{"compound": "monoclinic AlFeSc4", "space_group": "C2/c, No. 15", "method": "r2SCAN meta-GGA", "unscreened plasma frequency [eV]": 1.50, "vF,rms [×10⁵ m/s]": 1.41, "product of electrical resistivity ρ and carrier mean free path λ [×10⁻¹⁶ Ω m²]": 34.1, "plasma frequency along the direction where it is lowest [eV]": 1.01, "largest principal value of ωp [eV]": 1.91, "resistivity–mean free path product along the best axis [×10⁻¹⁶ Ω m²]": 21.5}
{"compound": "Na2Mg2F7", "space_group": "Fd-3m", "method": "r2SCAN meta-GGA", "average partial charge on sodium by Bader partitioning [e]": 0.91, "average partial charge on magnesium by Bader partitioning [e]": 1.79, "average partial charge on fluorine by Bader partitioning [e]": -0.77}
{"compound": "trigonal Ga2Cr3TaC2", "space_group": "P3m1, No. 156", "method": "r²SCAN + spin-orbit coupling", "magnetocrystalline anisotropy energy per unit volume [MJ/m³]": -1.41, "MCA energy [meV per magnetic atom]": -0.29, "magnetic polarization J (spin only) [T]": 0.17}
{"compound": "monoclinic Au4Cu2Sr3", "space_group": "C2/m, No. 12", "method": "r2SCAN meta-GGA", "450 nm reflectance [%]": 44, "550 nm reflectance [%]": 45, "633 nm reflectance [%]": 48, "650 nm reflectance [%]": 47}
{"compound": "monoclinic NdLiP4O12", "space_group": "C2/c, No. 15", "measured": "density 3.4 g/cm³ (monoclinic)", "method": "r2SCAN meta-GGA", "shear modulus [GPa]": 36.0, "E-modulus [GPa]": 89.7, "Poisson's ratio (μ)": 0.25, "density ρ [g/cm^3]": 3.38, "incompressibility K [GPa]": 57.1, "universal elastic anisotropy (AU)": 0.58}
{"compound": "MgSc2S4", "space_group": "Fd-3m", "measured": "band gap 3.0 eV (powder, 300 K, optical)", "method": "r2SCAN meta-GGA", "Eg (r2SCAN, no SOC) [eV]": 1.99}
{"compound": "triclinic MnCa2SbO6", "space_group": "P-1, No. 2", "method": "r²SCAN+U", "density of states effective mass for electrons [m_e]": 1.8, "CB effective density of states at 300 K [per cm³]": 6.2e+19, "spacing of the two lowest conduction bands in the spin channel of the CBM [eV]": 0.66, "exchange splitting between the conduction band minima of the two spin channels [eV]": 1.33, "mh [m_e]": 1.3, "m*_DOS,h [m_e]": 0.95}
{"compound": "cubic ZnPtPdZr", "space_group": "F-43m, No. 216", "method": "r2SCAN meta-GGA", "per-atom electron population of the occupied Zr(4d) states": 3.0, "occupied Zr 4d band center relative to the Fermi level [eV]": -3.19, "per-atom electron population of the occupied Pd(4d) states": 9.3, "occupied Pd 4d band center relative to the Fermi level [eV]": -3.57, "per-atom electron population of the occupied Pt(5d) states": 9.0, "occupied Pt 5d band center relative to the Fermi level [eV]": -3.84}
{"compound": "orthorhombic Cu3LaSi", "space_group": "Cmcm, No. 63", "method": "r2SCAN meta-GGA", "bare Drude plasma energy [eV]": 3.67, "unscreened plasma energy (minimum over polarisation directions) [eV]": 3.43, "ħω of the lowest plasmon [eV]": 13.57, "Q_LSP (−ε′/ε″) at 633 nm": 0.77, "solar absorptance αs (opaque) [%]": 39, "visible light transmission (VLT) through a 10 nm film [%]": 41}
{"compound": "cubic AuPd4Se8", "space_group": "F-43m, No. 216", "method": "r2SCAN meta-GGA", "450 nm reflectance [%]": 48, "550 nm reflectance [%]": 53, "633 nm reflectance [%]": 52, "650 nm reflectance [%]": 52}
{"compound": "cubic Ni6La12Sb", "space_group": "Im-3, No. 204", "method": "r2SCAN meta-GGA", "colour parameter L*": 77, "CIELAB a*": 1, "CIE b*": 3, "chroma C*": 3}
{"compound": "tetragonal In3Pd12Sb", "space_group": "P4/mmm, No. 123", "method": "r2SCAN meta-GGA", "average volume of palladium atoms by Bader partitioning [Å³]": 16.3, "average volume of indium atoms by Bader partitioning [Å³]": 14.7, "average volume of antimony atoms by Bader partitioning [Å³]": 16.8}
{"compound": "rhombohedral In4ScCaO8", "space_group": "R3m, No. 160", "method": "r2SCAN meta-GGA", "per-atom electron population of the occupied Sc(3d) states": 1.1, "occupied Sc 3d band center relative to the Fermi level [eV]": -5.82, "per-atom electron population of the occupied In(5s) states": 0.7, "occupied In 5s band center relative to the Fermi level [eV]": -7.22, "per-atom electron population of the occupied In(5p) states": 0.7, "occupied In 5p band center relative to the Fermi level [eV]": -6.04}
{"compound": "rhombohedral ScAgSeS", "space_group": "R3m, No. 160", "method": "r2SCAN meta-GGA", "B0 [GPa]": 69}
{"compound": "tetragonal Al2CaSe4", "space_group": "I422, No. 97", "method": "r²SCAN+rVV10", "band gap pressure coefficient [meV/GPa]": -33.1, "calculated hydrostatic deformation potential of the gap (dE_g/dlnV) [eV]": 1.27, "calculated direct band gap deformation potential ∂Eg,dir/∂ln V [eV]": 1.59, "incompressibility K [GPa]": 38.5}
{"compound": "rhombohedral Cr2CoGeO6", "space_group": "R3, No. 146", "method": "r²SCAN+U", "average volume per atom [A^3/atom]": 9.8}
{"compound": "tetragonal BiAl2As", "space_group": "I-42d, No. 122", "method": "GW (G0W0@r²SCAN)", "calculated smallest direct gap [eV]": 1.63, "renormalisation factor Z at the valence-band maximum": 0.78, "QP weight at the CBM": 0.78, "bandgap calculated with spin–orbit coupling (SOC) [eV]": 1.33, "calculated lowest direct bandgap including spin-orbit interaction [eV]": 1.33}
{"compound": "La2MgPt3Si4", "space_group": "P-4m2", "method": "r2SCAN meta-GGA", "stiffness matrix element C11 [GPa]": 217, "stiffness matrix element C12 [GPa]": 71.0, "stiffness matrix element C13 [GPa]": 97.8, "stiffness matrix element C33 [GPa]": 200, "stiffness matrix element C44 [GPa]": 76.5, "stiffness matrix element C66 [GPa]": 51.2}
{"compound": "orthorhombic SnCrAuS3", "space_group": "Cmcm, No. 63", "method": "r2SCAN meta-GGA", "b-axis hole effective mass [m_e]": 1.1, "hole effective mass along the a axis [m_e]": 1.3, "c-axis hole effective mass [m_e]": 2.1}
{"compound": "TbCuGe", "space_group": "P63mc", "method": "r2SCAN meta-GGA", "per-atom electron population of the occupied Tb(5d) states": 2.1, "occupied Tb 5d band center relative to the Fermi level [eV]": -2.90, "per-atom electron population of the occupied Cu(3d) states": 9.7, "occupied Cu 3d band center relative to the Fermi level [eV]": -3.58, "per-atom electron population of the occupied Ge(4s) states": 1.4, "occupied Ge 4s band center relative to the Fermi level [eV]": -9.11}
{"compound": "Ti4TaAl3", "space_group": "P4/mmm", "method": "r2SCAN meta-GGA", "Ti-site μ_spin magnitude (incl. SOC) [μ_B]": 0.15}
{"compound": "monoclinic WCoSr2O6", "space_group": "C2/m, No. 12", "method": "r²SCAN+U", "electric field gradient Vzz at Sr [×10²¹ V/m²]": -2.68, "(Vxx − Vyy)/Vzz at the Sr site": 0.59, "absolute value of the nuclear quadrupole coupling constant of strontium [MHz]": 19.7, "highest Sr NQR frequency [MHz]": 3.19, "electric field gradient Vzz at Co [×10²¹ V/m²]": 10.4, "(Vxx − Vyy)/Vzz at the Co site": 0.04}
{"compound": "monoclinic CuNa3F7", "space_group": "Cm, No. 8", "method": "r2SCAN meta-GGA", "average volume of sodium atoms by Bader partitioning [Å³]": 8.5, "average volume of copper atoms by Bader partitioning [Å³]": 6.9, "average volume of fluorine atoms by Bader partitioning [Å³]": 15.2}
{"compound": "monoclinic In3AuY3", "space_group": "C2/m, No. 12", "method": "r2SCAN meta-GGA", "maximum ρλ over the transport axes [×10⁻¹⁶ Ω m²]": 52.5}